Calculated properties

Nb3SnS8 (R3m) by PBE+D3(BJ) => ΔE_f -0.86 eV/atom
MgZn2O3 (I-4m2), under biaxial strain of -2.4% in the (001) plane by SevenNet-l3i5 (machine-learned potential) => strain energy E_s 4.683 meV per atom, mean in-plane stress σ_∥ (positive = tensile) -2.603 GPa
rock-salt TiN (Fm-3m), +3% shear strain between [001] and [110] by PET-MAD-S 1.6 (machine-learned potential) => strain energy E_s 3.151 meV per atom, shear component of the stress tensor 3.550 GPa
ZrTi2Zn2Sn2 (Fmmm) by LDA => electronic density of states near the Fermi level (within about 0.2 eV) 0.695 states/eV per atom
PdInAl (F-43m) by SevenNet-0 (machine-learned potential) => ΔE_f -0.50 eV/atom
Bi2Sb2Te3Se3, freestanding sheet, -0.8% in-plane biaxial strain by PET-OMat-S (machine-learned potential) => strain energy E_s 0.802 meV per atom, mean in-plane 2D stress (positive = tensile) -0.516 N/m
YNbSi4 (I4/mmm) by MACE-MPA-0 (machine-learned potential) (remark: without LO-TO splitting) => ω_max(Γ) 322 cm-1
Sn2CSiO8 (C2), +1% biaxial strain in the (100) plane by PBEsol+D3(BJ) (remark: doubtful) => orientationally averaged effective hole mass (harmonic average) 6.173 m_e
HfZr2Si3C6 (P31m), constrained to the HfTi2Si3C6 lattice by PBE (remark: doubtful) => m_e* 0.24 m_e
As4Se3S3, freestanding sheet, +2% uniaxial strain along the shortest lattice vector by PBEsol (remark: doubtful: it relaxed to a cell whose proportions differ from the given one's by over 8%) => orientationally averaged effective hole mass (harmonic average) 0.580 m_e, strain energy E_s 0.446 meV per atom, σ_2D (uniaxial, tensile positive) 0.169 N/m
LiBiCl4, freestanding sheet, +1.5% in-plane biaxial strain by PBEsol => electron affinity 4.79 eV
AuGaSe2 (P3m1) by PET-MAD-S 1.6 (machine-learned potential) => V/N 25.4 Å³ per atom
B1 NaF by PBE0@PBE => calculated band gap 9.02 eV [experiment: band gap 11.5 eV]
Te (Pmma) by r2SCAN+rVV10 => calculated band gap 0.00 eV [experiment: Te (P3121): band gap 0.34 eV (crystalline Te)]
Al3AsSb2 (P3m1), under biaxial strain of +1.5% in the (11-20) plane by PBE => a-axis length 4.333 Å, unit-cell parameter c 10.67 Å, density ρ 3.869 g/cm3, average nearest-neighbor distance 2.603 Å, minimum first-shell coordination distance d_min of Sb 2.667 Å, distance from Sb to its farthest first-shell neighbor 2.722 Å
LaYSc2O6 (P-3m1), under biaxial strain of +1% in the (10-10) plane by LDA => orientationally averaged effective hole mass (harmonic average) 1.500 m_e
Zn2SeTe (P3m1) by LDA => K_0 62 GPa
PbSnTi2O6 (P4/mmm) by PBEsol => orientationally averaged effective hole mass (harmonic average) 0.386 m_e, Hill shear modulus 95.61 GPa, E_VRH 245.8 GPa, elastic tensor component C11 318.5 GPa, elastic tensor component C12 127.3 GPa
Ag2CuO2 (R-3m) by PET-OMat-S (machine-learned potential) => lowest ω_opt(Γ) (< 0 if imaginary) 50.31 cm-1
Mn2OS (P-6m2), at 10 GPa by PBE => net magnetization 1.15 μB per atom
luzonite-type In3GaAs4 (P-43m) by PBEsol => V/N 26.8 Å³ per atom
zinc-blende CdS (F-43m), -1% biaxial strain in the (001) plane by PBEsol => calculated smallest valence-to-conduction band gap at the same k-point 0.886 eV [experiment: unstrained CdS (β, zincblende, F-43m): band gap 2.5 eV]
Ta3TiC4 (Pm-3m) by PBE+rVV10L => electronic density of states near the Fermi level (within about 0.2 eV) 0.303 states/eV per atom
TiCu (P6_3/mmc) by rVV10 => lowest ω_opt(Γ) (< 0 if imaginary) 122.3 cm-1